Calculated properties

## ZrAsS (Immm, #71)
DFT (PBEsol) results
softest optical mode frequency at q = 0 (negative if unstable): 109.9 cm⁻¹

## NiRu (P3m1, #156), (11-20) surface plane, 3.9 Å film
DFT (r2SCAN) results
workfunction: 4.2 eV

## InZr7 (Fm-3m, #225), neutral antisite Zr on the In sublattice, 32-atom cell, In-rich
DFT (PBEsol) results
ΔE_f: 0.9 eV

## Au (gold) (Im-3m, #229)
r2SCAN+SOC results
mean density of states in a window of roughly ±0.2 eV centred on E_F: 0.281 states/eV per atom
average Fermi velocity: 14.03 10⁵ m/s

## ordered In0.75Ga0.25Te0.25S0.75 (Pm, #6)
r2SCANh results
computed largest E_g near the Fermi energy: 1.889 eV
computed energy separation between the highest filled and lowest empty states: 1.889 eV

## Hf4CuP (P4/mcc), (101) surface, 8.1 Å film
DFT (PBEsol) results
mean density of states in a window of roughly ±0.2 eV centred on E_F: 0.948 states/eV per atom

## Zn2SnRb2Te4 (P-1, #2), neutral Rb monovacancy, 27-atom cell
hybrid DFT (HSE06) results
computed largest E_g near the Fermi energy: 0.889 eV
computed energy separation between the highest filled and lowest empty states: 0.000 eV

## ZnCuPdLa (R3m, #160)
DFT (r2SCAN) results
cell parameter a: 4.355 Å
cell parameter along the c axis: 14.65 Å

## Hf2Se, (0001) film, about 12 Å thick
r2SCAN+SOC results
mean density of states in a window of roughly ±0.2 eV centred on E_F: 1.233 states/eV per atom

## Cd7HgSe7Te (P3m1), neutral H interstitial, 48-atom cell
DFT (r2SCAN) results
largest displacement magnitude among host-lattice atoms: 0.252 Å

## Pd2Au2Bi (P4/mbm), (100) surface, 14.5 Å film
DFT (PBEsol) results
E_surf: 1.2 J m-2

## Al2B2P3Sb (R3m, #160), (11-20) surface plane, 9.1 Å film
DFT-LDA results
remark: doubtful: it includes the strain energy of another functional's geometry
E_surf: 1.0 J m-2

## alpha-molybdenum trioxide (Pnma, #62), Ge substituting for Mo, 12.5% Ge
DSH results
computed largest E_g near the Fermi energy: 3.487 eV
computed energy separation between the highest filled and lowest empty states: 3.487 eV
net spin magnetization integrated over the cell: 2 Bohr magnetons
largest atomic spin magnetic moment: 0.893 Bohr magnetons
measured: undoped MoO3 (orthorhombic alpha-MoO3, Pnma): band gap = 3.2 eV

## ReBe2, thin (10-10)-oriented layer, about 11 Å thick, with Zn for the outermost Be
DFT (PBEsol) results
computed band gap: 0.0 eV

## Ga4AlAs3Sb2 (R3m), (11-20) surface, 8.3 Å film
hybrid DFT (HSE06) results
E_vac − E_CBM: 3.7 eV

## Au2Mg5Ba (Immm, #71)
PET-OMAD-S (machine-learned potential) results
E_f: -0.4 eV per atom

## FePt2, (10-10) film, about 13 Å thick, with Ru for the outermost Fe
DFT (r2SCAN) results
magnetization M: 1.2 μB per atom

## RuB2 (Pmmn), (110) surface, 9.7 Å film
MS0 results
workfunction: 5.2 eV

## PtIr5Rh2 (C222, #21)
DFT (PBEsol) results
volume: 14 Å³ per atom

## Cu4Ag3Pt (Pmm2, #25), Pd substituting for Cu (site 1 of 4), 12.5% Pd
optB88-vdW results
mean density of states in a window of roughly ±0.4 eV centred on E_F: 0.321 states/eV per atom

## ReMo2NbS8 (Pmm2, #25), As substituting for S (next to 1 Mo and 2 Re), 1 in 16
r2SCAN+D3(BJ) results
cell parameter a: 3.205 Å
cell parameter along the b axis: 12.07 Å
cell parameter along the c axis: 5.554 Å
doped-site bond distance d_avg, averaged over the 3 nearest neighbours: 2.557 Å
ΔV_atom/V_atom: -0.004 %

## RuAl2 (Fddd), Nb substituting for Ru, 1 in 8
DFT (r2SCAN) results
net spin magnetization integrated over the cell: 2.926 Bohr magnetons
largest atomic spin magnetic moment: 1.036 Bohr magnetons

## ordered InAs0.375Sb0.625 (Cm, #8)
PET-MAD-S 1.6+D3(BJ) (machine-learned potential) results
volume: 32 Å³ per atom

## Rb2PdH2 (I4/mmm)
DFT (PBEsol) results
volume: 23 Å³ per atom